Simulation summary

We ran r²SCAN on NaTh2AgSb2O2 (space group P-4m2, #115) and found that its volume is 21.3 Å³ per atom.

When Co2(CN2)N (space group P-4m2) is calculated with r²SCAN, the modulus of elasticity in shear is 24 GPa and the Young's modulus E is 66 GPa.

We ran r2SCAN+rVV10, harmonic on Li2MgAs2 (space group R-3m, #166) and found that its lowest zone-centre optical mode frequency calculated with r2SCAN (negative if imaginary) is 52 cm-1, its highest zone-centre mode frequency from r²SCAN, neglecting LO–TO splitting is 408 cm-1, its lowest r2SCAN vibrational frequency among modes that double the unit cell (negative for an imaginary mode) is -36 cm-1, its wavenumber of the largest imaginary mode at the r²SCAN level (written as negative, 0 if absent) is -36 cm-1 and its ω_max (r2SCAN) is 438 cm-1.

When Tl2CdSnTe4 (space group I-42m, #121) is calculated with r2SCAN+rVV10, the volume is 32.8 Å³ per atom. In experiments on Tl2CdSnTe4 (I-42m), the volume is 32.02 Å³/atom (175 K, diffraction).

We ran r²SCAN on a (103) slab of Fe6CoPt2 (space group I4/mmm, #139) and found that its E_surf is 2.25 J/m2.

We ran r2SCAN+U+rVV10 on Cs4Ag2CuCdF12 (space group Pmmm, #47) and found that its volume is 16.8 Å³ per atom.

When Mo3O5 (space group P-3, #147) is calculated with r2SCAN+U, the ΔHf is -1.92 eV atom⁻¹.

When SnGeO4 (space group P-42_1m, #113) is calculated with r2SCAN+rVV10, the ΔHf is -1.89 eV atom⁻¹.